chalcopyrite cadmium germanium diphosphide
functional: r²SCAN-L
volume: 22.6 Å³ per atom
expt.: volume 22.15 Å³/atom (diffraction)

Cs2Ba3P4O14 (space group P212121)
functional: DFT (r2SCAN)
volume: 17.8 Å³ per atom
expt.: volume 17.60 Å³/atom (296 K, diffraction)

jeppeite (potassium hexatitanate) (space group C2/m)
functional: rev-vdW-DF2
volume: 12.8 Å³ per atom
expt.: volume 12.73 Å³/atom (diffraction)

SmCsGeSe4 (space group P212121)
functional: revPBE+D3
volume: 30.7 Å³ per atom
expt.: volume 31.04 Å³/atom (298 K, diffraction)

HoIr (space group Pm-3m)
functional: rVV10
volume: 20.4 Å³ per atom
expt.: volume 19.36 Å³/atom (diffraction)

SbAs (antimony arsenide) (space group R3m)
functional: SCAN
volume: 25.3 Å³ per atom
expt.: SbAs (R-3m): volume 25.35 Å³/atom (diffraction)

SmK3As2S8 (space group C2/c)
functional: vdW-DF2
volume: 29.5 Å³ per atom
expt.: volume 27.49 Å³/atom (220 K, diffraction)

CuSO4·5H2O (space group P-1)
functional: B3LYP
volume: 9.2 Å³ per atom
expt.: volume 8.55 Å³/atom (295 K, diffraction)

Rb2In2Te6O16 (space group P-1)
functional: DFT (LDA)
volume: 16.4 Å³ per atom
expt.: volume 17.27 Å³/atom (298 K, diffraction)

FeB-type hafnium monosilicide (space group Pnma)
functional: PBE0
volume: 16.9 Å³ per atom
expt.: volume 16.97 Å³/atom (diffraction)

SnCu2Tl2S4 (space group Ibam)
functional: RPBE
volume: 25.4 Å³ per atom
expt.: volume 22.58 Å³/atom (175 K, diffraction)

Ba3MgTa2O9 (space group P-3m1)
functional: DFT-PBE
volume: 14.0 Å³ per atom
expt.: volume 13.65 Å³/atom (diffraction)

monoclinic NaSbS2 (space group C2/c)
functional: BEEF-vdW
volume: 25.2 Å³ per atom
expt.: NaSbS2 (P-1): volume 23.95 Å³/atom (diffraction)

szomolnokite (FeSO4·H2O) (space group C2/c)
functional: PBEsol, at 300 K with vibrations, on the crystal relaxed again in that
volume: 10.2 Å³ per atom
expt.: volume 10.10 Å³/atom (113 K, diffraction)

ErSi2 (erbium disilicide) (space group P6/mmm)
functional: RPBE
volume: 19.2 Å³ per atom

CuSe3Br (space group Pmna)
functional: RPBE
remark: it relaxed far from the starting structure
volume: 31.5 Å³ per atom
expt.: volume 24.80 Å³/atom (diffraction)